DFT results

hexagonal gallium(III) phosphide, -1% biaxial strain in the (10-10) plane by GGA-PBEsol → lattice parameter c 6.252 angstrom, density ρ 4.228 g/cc, average nearest-neighbor distance 2.339 angstrom, shortest Ga–neighbor distance in the first coordination shell 2.339 angstrom, distance from Ga to its farthest first-shell neighbor 2.347 angstrom, out-of-plane strain ε⊥ for the (10-10) orientation 0.569 %; vs lab value: GaP (P63mc): a = 3.842, c = 6.335 Å (nanostructure, synchrotron X-ray diffraction); unstrained GaP (cubic, F-43m): density 4.138 g/cm³ (300 K)